Calculated properties

When SnTe in #186 is calculated with r2SCAN+rVV10, the volume per atom is 33.8 Å³/atom. When SnTe (Fm-3m) is measured, the volume is 31.45 Å³/atom (diffraction).

We ran SOGGA11 on Ba₂IrCu in #160 (P = 1 GPa) and found that its volume per atom is 36.7 Å³/atom.

When NaMgSb in P4/nmm is calculated with r2SCAN, the volume per atom is 27.4 Å³/atom. In experiments on it, the volume is 27.57 Å³/atom (diffraction).

We ran HSE06 on NaAlI₄ in #82 and found that its volume per atom is 50.1 Å³/atom. Experimentally, NaAlI4 (Pnma) has a volume of 41.29 Å³/atom (diffraction).

When Mg₂Zn₂STe₃ in #25 is calculated with r2SCAN-L, the volume per atom is 28.1 Å³/atom.

We ran BLYP on CaNi₃ZnAl in #10 and found that its volume per atom is 15.6 Å³/atom.

We ran TPSS on NaBiTe₂ in #166 and found that its volume per atom is 33.2 Å³/atom.

We ran PBEsol on YGa₃ in #221 and found that its volume per atom is 18.6 Å³/atom.

When Ga₄AlP₂As₃ in #160 is calculated with PBEsol, the volume per atom is 21.7 Å³/atom.

We ran PET-OMat-S (machine-learned potential) on SnSe₃ in #123 and found that its volume per atom is 25.2 Å³/atom.

We ran r2SCAN on Na₃BrF₂ in #164 and found that its volume per atom is 16.4 Å³/atom.

When GaAl2P2As in P3m1 (at 1.5 GPa) is calculated with r2SCAN, the volume per atom is 20.8 Å³/atom.

We ran r2SCAN on TaWSiC₃ in #156 and found that its volume per atom is 12.4 Å³/atom.

When La₃CoSn in #221 (+1.6% isotropic strain within the (111) plane) is calculated with r2SCAN, the volume per atom is 30.2 Å³/atom.

When LaCuS₂ in #113 is calculated with optB88-vdW, the volume per atom is 23.7 Å³/atom. Experimentally, LaCuS2 (P21/c) has a volume of 20.70 Å³/atom (diffraction).

We ran HSE06 on Pb4SSe2Te in P-4m2 and found that its volume per atom is 40.9 Å³/atom.

When Ca₂ZnGa in #225 is calculated with r2SCAN, the volume per atom is 24.3 Å³/atom.

We ran LDA on KLi₂Sb in #160 and found that its volume per atom is 28.3 Å³/atom.

When TaNbRu₄Pt₂ in #139 is calculated with mBEEF, the volume per atom is 14.4 Å³/atom.

When Pt₂AgGa in #123 is calculated with LDA, the volume per atom is 14.7 Å³/atom.

We ran B3PW91 on RbLiZrF₆ in #149 and found that its volume per atom is 18.0 Å³/atom.

When EuMgZnAl in #216 (P = 1.5 GPa) is calculated with PBEsol, the volume per atom is 20.2 Å³/atom.

When In3GaP4 in Pmm2 is calculated with r2SCAN, the volume per atom is 24.3 Å³/atom.

We ran LDA on TaWMoC₃ in #146 and found that its volume per atom is 10.5 Å³/atom.

We ran r2SCAN+rVV10+SOC on ordered TlI₀.₅Cl₀.₅ in #6 and found that its volume per atom is 34.1 Å³/atom.

When Y₃LuGa₄ in #8 is calculated with MACE-MPA-0 (machine-learned potential), the volume per atom is 23.7 Å³/atom.

When Hf₂Nb₃Pt in #166 is calculated with PBEsol, the volume per atom is 18.6 Å³/atom.

When SnPb₂SiO₈ in #71 is calculated with HSE06, the volume per atom is 11.8 Å³/atom.

When InGaAl₄P₂Sb₄ in #8 is calculated with GAM, the volume per atom is 28.1 Å³/atom.

When B19 MoIr in Pmma (-3% uniaxial strain along [001]) is calculated with LDA, the volume per atom is 14.2 Å³/atom. Experimentally, unstrained MoIr (Pmma) has a volume of 14.64 Å³/atom (diffraction).

We ran r2SCAN on chalcopyrite AgGaS₂ in #122 and found that its volume per atom is 21.5 Å³/atom. In experiments on it, the volume is 21.15 Å³/atom (diffraction).

When Na₂LiSbS₄ in #111 is calculated with HSE06, the volume per atom is 37.2 Å³/atom.